First-principles data

Ti3Ta2Al12Si3 [I4/mmm] / DFT (PBE) / mean atomic volume 15.5 Å^3/atom
CsBF4 [I41/amd] / r2SCAN+rVV10 / mean atomic volume 16.4 Å^3/atom [experiment: CsBF4 (Pnma): volume = 18.14 Å³/atom (diffraction)]
Ba2OsH6 [Fm-3m] / DFT (r2SCAN) / mean atomic volume 14.5 Å^3/atom
Cs2MgPt2Se4 [Fmmm] / HSEsol / mean atomic volume 29.9 Å^3/atom
Na2Al2Sb2O7 [P-3] / DFT (PBE) / mean atomic volume 15.6 Å^3/atom
LuCuSe2 [P3m1] / r2SCAN+rVV10 / mean atomic volume 22.0 Å^3/atom
CuNi2F6 [C2/m] / DFT (PBE) / mean atomic volume 11.6 Å^3/atom
Ba5Al16S29 [P1] / HSEsol / mean atomic volume 23.1 Å^3/atom
Pr4Be3Si3B6 [Amm2] / DFT (PBE) / mean atomic volume 15.4 Å^3/atom
BaIrSnF [P4/nmm] / DFT (r2SCAN) / mean atomic volume 23.1 Å^3/atom
Ra2ZnWO6 [R-3m] / DFT (r2SCAN) / mean atomic volume 14.5 Å^3/atom
V3O4 [P-1] / r2SCAN+U / mean atomic volume 10.4 Å^3/atom
AgAuF5 [Imma] / DFT (r2SCAN) / mean atomic volume 18.8 Å^3/atom
Ti3VO8 [C222] / DFT (r2SCAN) / mean atomic volume 11.2 Å^3/atom
La2MoO6 [P21/c] / DFT (r2SCAN) / mean atomic volume 12.7 Å^3/atom [experiment: La2MoO6 (I-42m): volume = 14.85 Å³/atom (diffraction)]
K4PbO3 [P-1] / DFT (PBEsol) / mean atomic volume 22.6 Å^3/atom [experiment: K4PbO3 (Pbca): volume = 21.81 Å³/atom (diffraction)]